| crystal | symmetry | system | theory | remark | result | measured |
|---|---|---|---|---|---|---|
| GeNNaO | R3m | - | DFT-PBE | - | mean atomic volume 18.5 A^3/atom | - |
| zinc-blende boron monophosphide | F4̄3m | - | DFT-PBEsol | - | B0 170 GPa | bulk modulus = 173 GPa (zinc blende, elastic measurements) |
| ordered Cs₀.₇₅K₀.₂₅F | Pm3̄m | - | DFT-PBE | doubtful | hole effective mass (harmonic mean over directions) 1.962 m_0 | - |
| α′-Ag₃In | - | at 2.5 GPa | DFT (LDA) | - | mean atomic volume 16.7 A^3/atom | Ag3In (Pm-3m) at ambient pressure: volume = 17.79 Å³/atom (diffraction) |
| hexagonal trilithium phosphide | - | +1% biaxial strain in the (11-20) plane | PBEsol on HSE06 bands+SOC | - | isotropic average of the electron mobility at T = 300 K 228.5 cm²/(V s); directionally averaged electron mobility in the plane of the applied strain at T = 300 K 236.8 cm²/(V s); cross-plane electron mobility (normal to the strained plane, 300 K) 211.8 cm²/(V s); one-third of the trace of the hole mobility tensor at 300 K 49.96 cm²/(V s); hole mobility at 300 K averaged over directions in the strained plane 31.71 cm²/(V s); component of the hole mobility tensor normal to the strained plane at 300 K 86.47 cm²/(V s) | - |
| ordered PbTe₀.₂₅Se₀.₇₅ | Pm3̄m | - | DFT-PBEsol | - | speed of sound (shear waves, polycrystal) 1.845 km s⁻¹; Debye temperature ΘD from the average sound velocity 197.1 K | - |
| lithium borocarbide (LiBC) | P6₃/mmc | +0.5% uniaxial strain along [1-100] | DFT-PBEsol | - | mean atomic volume 7.6 A^3/atom | - |
| columbium (Nb) | Im3̄m | - | DFT (LDA) | - | B0 190 GPa | bulk modulus = 169 GPa (bcc) |
| rhenium (Re) | Fm3̄m | - | DFT-r2SCAN | - | dimensionless electron–phonon coupling λel-ph 0.892; electronic mean free path at T = 300 K 4.104 nm | Re (P63/mmc): electron–phonon coupling constant = 0.46 (by McMillan's formula) |
| L1₁-ordered CuPt | - | - | DFT-r2SCAN | - | mean atomic volume 13.6 A^3/atom | - |
| TiGa3 | P4/mmm | on the lattice of TiAl3 | DFT-PBEsol | - | theoretical energy band gap 0.00 eV | unstrained TiGa3 (tetragonal, I4/mmm): band gap = 0 eV (a metal, no gap) |
| shandite-type Ni3Sn2S2 | R-3m | - | DFT-PBEsol | - | electron-phonon resistivity at 300 K 42.7 μΩ cm | resistivity = 40 μΩ cm (polycrystal, 98% dense, 300 K, Linseis LSR3-800) |
| B2 AgMg | Pm3̄m | +2.4% biaxial strain in the (110) plane | DFT-r2SCAN | - | mean atomic volume 18.6 A^3/atom | unstrained AgMg (Pm-3m): volume = 17.64 Å³/atom (diffraction) |
| BeZnS2 | P3m1 | -3% biaxial strain in the (0001) plane | PET-MAD-S 1.6 (machine-learned potential) | - | mean atomic volume 16.2 A^3/atom | - |
| MoPd3 | I4/mmm | on the lattice of NbPd3 | DFT-PBEsol | - | theoretical energy band gap 0.00 eV | - |
| CrB-type yttrium monosilicide | - | - | optB88-vdW | - | mean atomic volume 21.7 A^3/atom | - |
| w-boron nitride | P6₃mc | - | revPBE+D3(BJ) | - | frequency of the lowest Γ-point optical mode (negative values denote imaginary frequencies) 479.9 cm^-1 | - |
| cubic BAs | F-43m | - | DFT-PBEsol | - | elastic modulus C44 148.8 GPa; Poisson's ratio νH in the Hill approximation 0.151; Vickers hardness (empirical model) 19.32 GPa; polycrystalline longitudinal sound velocity 7.731 km s⁻¹; speed of sound (shear waves, polycrystal) 4.955 km s⁻¹; Debye temperature ΘD from the average sound velocity 677.9 K | C44 = 149 GPa (cubic, single crystal, 298 K), Poisson's ratio = 0.22 (cubic), microindentation hardness = 19 GPa (sphalerite, approximate value), Debye temperature = 800 K (zincblende) |
| KO₂Sc | R3̄m | - | LAK | doubtful: it includes the strain energy of another functional's geometry | formation energy per atom -3.08 eV/atom | - |
| CuMgSn | F4̄3m | - | DFT (LDA) | - | DOS within ~0.2 eV of EF 0.330 states/eV per atom; Fermi velocity averaged over the Fermi surface 10.23 10⁵ m/s | - |
| GaHSnSr | P3m1 | - | DFT-PBEsol | - | elastic modulus C33 53.36 GPa; elastic modulus C44 32.70 GPa; Poisson's ratio νH in the Hill approximation 0.194; polycrystalline longitudinal sound velocity 4.059 km s⁻¹; speed of sound (shear waves, polycrystal) 2.502 km s⁻¹; Debye temperature ΘD from the average sound velocity 296.6 K | - |
| alpha-Ga2O3 | R-3c | at 12 GPa | PET-OMAD-S (machine-learned potential) | without LO-TO splitting | top zone-centre optical mode 721 cm^-1 | Ga2O3 (corundum, R-3c): highest zone-centre phonon = 686.7 cm⁻¹ (film, Raman scattering) |
| gray tin (elemental tin) | - | -3% biaxial strain in the (001) plane | DFT-r2SCAN | - | mass per unit volume 5.755 g/cm³; average distance from each atom to its closest neighbor 2.815 Å; smallest first-neighbour distance of tin 2.815 Å; longest Sn–X distance (X = first-shell neighbor) 2.815 Å; lattice strain perpendicular to the (001) planes 2.784 % | unstrained Sn (α (grey tin), cubic, Fd-3m): density = 5769 kg/m³ |
| fluorite-type AuGa₂ | - | - | DFT-PBEsol | - | frequency of the lowest Γ-point optical mode (negative values denote imaginary frequencies) 142.5 cm^-1; dimensionless electron–phonon coupling λel-ph 0.517; electronic mean free path at T = 300 K 11.42 nm | electron–phonon coupling constant = 0.442 (fluorite, single crystal, by McMillan's formula, from measured Tc, assuming mu* = 0.1) |